Simulation summary

At the PET-OMat-S (machine-learned potential) level, hexagonal magnesium telluride in P6₃mc, #186 ([11-20] axis strained uniaxially by +1%) shows an energy relative to the unstrained cell of 0.293 meV/atom and a uniaxial stress, positive in tension of 0.281 GPa.
According to DFT-PBE, cubic intermetallic LiRhPtBi in F-43m, #216 (P = 9 GPa) has a calculated band gap of 0.0 eV.
At the LAK level, MnP-type platinum monogermanide (remark: doubtful: it includes the strain energy of another functional's geometry) shows a formation energy of -0.4 eV/atom. When it is measured, the formation enthalpy is -90.79 kJ/mol (direct synthesis calorimetry).
At the DFT-r2SCAN level, rhombohedral potassium lutetium sulfide in R-3m, #166 (remark: without LO-TO splitting) shows a highest zone-center phonon of 286 cm-1. As measured, KLuS2 (R-3m) has a highest zone-centre phonon of 287 cm⁻¹ (single crystal, 300 K, Raman).
At the PBEsol+D3(BJ) level, orthorhombic As₃In₄P in Amm2, #38 shows a volume of 27 Å³/atom.
According to DFT-PBEsol, a 2D form of Cl₂IPSc₂ (in-plane strain: -1.5%, biaxial) has an energy relative to the unstrained cell of 3.362 meV/atom and a mean in-plane stress, positive in tension of -1.296 N/m.
According to MACE-MPA-0 (machine-learned potential), orthorhombic cadmium manganite in Fddd, #70 (remark: doubtful) has a lowest optical phonon at the zone centre (negative if imaginary) of 100.1 cm⁻¹.
According to PBE+D3(BJ), monoclinic zirconium chloride in P2/c, #13 (uniaxial strain ∥ [100]: -3%, transverse dimensions constant) has a calculated band gap of 3.6 eV.